Within PBE, FePt2Ni (P4/mmm) is found to have a lattice constant a of 3.862 Å, a lattice constant c of 3.684 Å, a density of 15.25 g/cm³ and a mean distance to the nearest neighbour of 2.669 Å. Experiment gives it a = 3.871, c = 3.635 Å (ferronickelplatinum) and a density of 15.39 g/cm³ (ferronickelplatinum, calculated from X-ray cell).
Within PBE, Nd3Ni13B2 (P6/mmm) is found to have a lattice constant a of 5.018 Å and a lattice constant c of 10.92 Å. In the lab, Nd3Ni13B2 (P6/mmm) shows a = 5.005, c = 10.904 Å (diffraction).